Simulation summary

CsTlIBr$_2$ in P4/mmm, #123 by MACE-MPA-0 (machine-learned potential) => shear modulus (Hill average) 5.48 GPa, Young's modulus (Hill average) 14.79 GPa, highest zone-centre vibration of the computed cell 105.0 cm⁻¹, Poisson's ratio (Hill average) 0.349, longitudinal speed of sound in a polycrystal 2.244 km/s, transverse speed of sound in a polycrystal 1.081 km/s
Pb4TeSSe2 in I4/mmm by DFT-PBEsol => shear modulus (Hill average) 28.62 GPa, Young's modulus (Hill average) 72.51 GPa, highest zone-centre vibration of the computed cell 182.5 cm⁻¹, Poisson's ratio (Hill average) 0.267, longitudinal speed of sound in a polycrystal 3.319 km/s, transverse speed of sound in a polycrystal 1.871 km/s
NiRu3Si8 in Pm-3m by PET-OMat-S (machine-learned potential) => shear modulus (Hill average) 50.45 GPa, Young's modulus (Hill average) 137.0 GPa, highest zone-centre vibration of the computed cell 364.2 cm⁻¹, Poisson's ratio (Hill average) 0.358, longitudinal speed of sound in a polycrystal 6.450 km/s, transverse speed of sound in a polycrystal 3.035 km/s
EuSnN$_2$ in P3m1, #156 by PET-OMat-S (machine-learned potential) => shear modulus (Hill average) 18.74 GPa, Young's modulus (Hill average) 52.29 GPa, elastic constant C11 111.9 GPa, elastic constant C12 68.89 GPa, elastic constant C13 70.09 GPa, elastic constant C33 106.5 GPa
PdNiSi2 in Pmn21 by SevenNet-0 (machine-learned potential) (remark: doubtful: it relaxed to a cell whose proportions differ from the given one's by over 8%) => shear modulus (Hill average) 39.44 GPa, Young's modulus (Hill average) 108.8 GPa, Poisson's ratio (Hill average) 0.379, longitudinal speed of sound in a polycrystal 5.464 km/s, transverse speed of sound in a polycrystal 2.411 km/s, elastic Debye temperature 340.0 K
HfZr2W3N6 in P-6 by PET-OMat-S (machine-learned potential) => shear modulus (Hill average) 144.9 GPa, Young's modulus (Hill average) 370.1 GPa, elastic constant C11 446.6 GPa, elastic constant C12 215.9 GPa, elastic constant C13 150.2 GPa, elastic constant C33 565.4 GPa
NaLiTa$_2$O$_6$ in R3, #146 by MACE-MPA-0 (machine-learned potential) => shear modulus (Hill average) 70.67 GPa, Young's modulus (Hill average) 172.7 GPa, highest zone-centre vibration of the computed cell 916.8 cm⁻¹, energy of mixing from LiTaO3 and NaTaO3 in the R3c structure 18.66 meV/atom, Poisson's ratio (Hill average) 0.222, longitudinal speed of sound in a polycrystal 5.346 km/s
AgCu$_2$Sn in P2$_1$/m, #11 by MACE-MPA-0 (machine-learned potential) => shear modulus (Hill average) 23.30 GPa, Young's modulus (Hill average) 64.31 GPa
HfNb$_2$CN$_2$ in P$\bar{3}$m1, #164 by PET-MAD-S 1.6 (machine-learned potential) => shear modulus (Hill average) 122.3 GPa, Young's modulus (Hill average) 317.9 GPa, elastic constant C11 432.6 GPa, elastic constant C12 180.0 GPa, elastic constant C13 195.4 GPa, elastic constant C33 375.2 GPa
ordered Al$_{0.25}$In$_{0.75}$N in P$\bar{4}$3m, #215 by SevenNet-l3i5 (machine-learned potential) => shear modulus (Hill average) 59.73 GPa, Young's modulus (Hill average) 157.3 GPa, energy of mixing from InN and AlN in the F-43m structure 29.79 meV/atom, Poisson's ratio (Hill average) 0.317, Vickers hardness (empirical estimate) 9.019 GPa, longitudinal speed of sound in a polycrystal 6.043 km/s
ZnCdIn$_4$O$_8$ in F$\bar{4}$3m, #216 by DFT (LDA) => shear modulus (Hill average) 51.13 GPa, Young's modulus (Hill average) 138.2 GPa, highest zone-centre vibration of the computed cell 629.6 cm⁻¹, energy of mixing from CdIn2O4 and ZnIn2O4 in the Fd-3m structure 12.30 meV/atom, Poisson's ratio (Hill average) 0.351, longitudinal speed of sound in a polycrystal 5.673 km/s
LuInAl$_2$O$_6$ in R3, #146 by MACE-MPA-0 (machine-learned potential) => shear modulus (Hill average) 88.69 GPa, Young's modulus (Hill average) 223.5 GPa, highest zone-centre vibration of the computed cell 674.1 cm⁻¹, energy of mixing from InAlO3 and LuAlO3 in the R3c structure 5.448 meV/atom, Poisson's ratio (Hill average) 0.260, longitudinal speed of sound in a polycrystal 6.276 km/s
PbGeSi$_4$N$_8$ in Pm, #6 by PET-MAD-S 1.6 (machine-learned potential) => shear modulus (Hill average) 78.88 GPa, Young's modulus (Hill average) 206.8 GPa, highest zone-centre vibration of the computed cell 1002 cm⁻¹
SrCaTi$_2$O$_6$ in Fm$\bar{3}$m, #225 by DFT-PBE => shear modulus (Hill average) 106.0 GPa, Young's modulus (Hill average) 264.3 GPa
Pb4SnSe5 in I4/mmm by DFT-PBEsol => shear modulus (Hill average) 30.21 GPa, Young's modulus (Hill average) 76.34 GPa, elastic constant C11 92.41 GPa, elastic constant C12 57.23 GPa, elastic constant C13 11.30 GPa, elastic constant C33 139.2 GPa
InGaO3 in R32 by MACE-MPA-0 (machine-learned potential) => shear modulus (Hill average) 71.91 GPa, Young's modulus (Hill average) 189.5 GPa, elastic constant C11 293.0 GPa, elastic constant C12 147.7 GPa, elastic constant C13 109.0 GPa, elastic constant C33 254.1 GPa
ZrSnGe$_2$O$_8$ in C222, #21 by rigid-ion Morse (force field) => shear modulus (Hill average) 81.40 GPa, Young's modulus (Hill average) 216.0 GPa, highest zone-centre vibration of the computed cell 974.0 cm⁻¹, energy of mixing from SnGeO4 and ZrGeO4 in the I-4m2 structure -1.401 meV/atom, Poisson's ratio (Hill average) 0.327, longitudinal speed of sound in a polycrystal 7.532 km/s
Pd in Fm-3m by EAM (force field) => shear modulus (Hill average) 49.38 GPa, Young's modulus (Hill average) 136.6 GPa, elastic constant C11 232.8 GPa, elastic constant C12 175.7 GPa, elastic constant C44 71.29 GPa [experiment: shear modulus 44 GPa (ultrasonic pulse-echo overlap), Young's modulus 123 GPa (polycrystal, conventional grain size), C11 222.13 GPa (single crystal, 293 K, ultrasonic), C12 176 GPa (cubic, single crystal, 298 K, adiabatic), C44 71.7 GPa (fcc, 298 K)]
W$_4$Ta$_3$Mo in Pm, #6 by EAM (force field) => shear modulus (Hill average) 114.7 GPa, Young's modulus (Hill average) 299.4 GPa, highest zone-centre vibration of the computed cell 303.5 cm⁻¹, energy of mixing from WMo and WTa in the Ama2 structure -16.67 meV/atom, Poisson's ratio (Hill average) 0.306, longitudinal speed of sound in a polycrystal 4.931 km/s
NaSbTeSe in P2/m, #10 by DFT-PBEsol => shear modulus (Hill average) 19.77 GPa, Young's modulus (Hill average) 49.79 GPa, highest zone-centre vibration of the computed cell 189.8 cm⁻¹, energy of mixing from NaSbTe2 and NaSbSe2 in the R-3m structure 27.46 meV/atom, Poisson's ratio (Hill average) 0.259, longitudinal speed of sound in a polycrystal 3.436 km/s
LiLa$_3$Ag$_4$ in Im$\bar{3}$m, #229 by PET-OMAD-S (machine-learned potential) => shear modulus (Hill average) 13.75 GPa, Young's modulus (Hill average) 37.79 GPa, highest zone-centre vibration of the computed cell 193.9 cm⁻¹
MgBiSbO$_6$ in P4$_2$nm, #102 by DFT-PBEsol => shear modulus (Hill average) 75.21 GPa, Young's modulus (Hill average) 193.5 GPa, highest zone-centre vibration of the computed cell 707.3 cm⁻¹, energy of mixing from MgBi2O6 and MgSb2O6 in the P42/mnm structure 2.555 meV/atom, Poisson's ratio (Hill average) 0.286, longitudinal speed of sound in a polycrystal 6.034 km/s
Ba6SiGeO10 in I-42m by rigid-ion Morse (force field) => shear modulus (Hill average) 35.46 GPa, Young's modulus (Hill average) 89.18 GPa, highest zone-centre vibration of the computed cell 892.0 cm⁻¹, Poisson's ratio (Hill average) 0.258, longitudinal speed of sound in a polycrystal 4.335 km/s, transverse speed of sound in a polycrystal 2.478 km/s
ordered HgS$_{0.5}$Se$_{0.5}$ in P6$_3$mc, #186 by PET-MAD-S 1.6 (machine-learned potential) => shear modulus (Hill average) 13.45 GPa, Young's modulus (Hill average) 37.02 GPa, elastic constant C11 67.71 GPa, elastic constant C12 43.26 GPa, elastic constant C13 36.22 GPa, elastic constant C33 80.96 GPa
ordered W$_{0.5}$Mo$_{0.5}$N in P3m1, #156 by PET-MAD-S 1.6 (machine-learned potential) => shear modulus (Hill average) 64.19 GPa, Young's modulus (Hill average) 176.8 GPa, elastic constant C11 309.8 GPa, elastic constant C12 123.6 GPa, elastic constant C13 259.2 GPa, elastic constant C33 541.8 GPa
Ti$_2$Mo$_2$CN in I$\bar{4}$m2, #119 by PET-OMAD-S (machine-learned potential) => shear modulus (Hill average) 88.99 GPa, Young's modulus (Hill average) 230.2 GPa, elastic constant C11 417.9 GPa, elastic constant C12 130.0 GPa, elastic constant C13 136.4 GPa, elastic constant C33 179.4 GPa
In$_5$PAs$_3$Sb in R3m, #160 by PET-MAD-S 1.6 (machine-learned potential) => shear modulus (Hill average) 24.22 GPa, Young's modulus (Hill average) 63.25 GPa, elastic constant C11 90.77 GPa, elastic constant C12 37.77 GPa, elastic constant C13 32.57 GPa, elastic constant C33 100.8 GPa
CsRbTi$_4$C$_2$P$_2$ in I4mm, #107 by PET-OMat-S (machine-learned potential) => shear modulus (Hill average) 13.87 GPa, Young's modulus (Hill average) 37.87 GPa, highest zone-centre vibration of the computed cell 558.7 cm⁻¹, energy of mixing from RbTi2CP and CsTi2CP in the P4mm structure 3.284 meV/atom, Poisson's ratio (Hill average) 0.366
anti-Ruddlesden-Popper Sr$_4$Sb$_2$O in I4/mmm, #139 by MACE-MPA-0 (machine-learned potential) => shear modulus (Hill average) 26.60 GPa, Young's modulus (Hill average) 65.65 GPa, elastic constant C11 81.11 GPa, elastic constant C12 19.92 GPa, elastic constant C13 22.48 GPa, elastic constant C33 78.50 GPa
SnSeS in Imma, #74 by DFT-r2SCAN => shear modulus (Hill average) 26.49 GPa, Young's modulus (Hill average) 65.39 GPa, energy of mixing from SnS2 and SnSe2 in the Fd-3m structure 4.227 meV/atom, Poisson's ratio (Hill average) 0.234, longitudinal speed of sound in a polycrystal 3.909 km/s, transverse speed of sound in a polycrystal 2.303 km/s
SnSi$_2$Ge$_3$ in Imm2, #44 by SevenNet-0 (machine-learned potential) => shear modulus (Hill average) 18.80 GPa, Young's modulus (Hill average) 50.74 GPa, Poisson's ratio (Hill average) 0.350, Vickers hardness (empirical estimate) 2.839 GPa, longitudinal speed of sound in a polycrystal 4.244 km/s, transverse speed of sound in a polycrystal 2.040 km/s
SrLa in P$\bar{6}$m2, #187 by PET-MAD-S 1.6 (machine-learned potential) => shear modulus (Hill average) 9.36 GPa, Young's modulus (Hill average) 23.44 GPa, elastic constant C11 30.45 GPa, elastic constant C12 15.57 GPa, elastic constant C13 4.36 GPa, elastic constant C33 33.09 GPa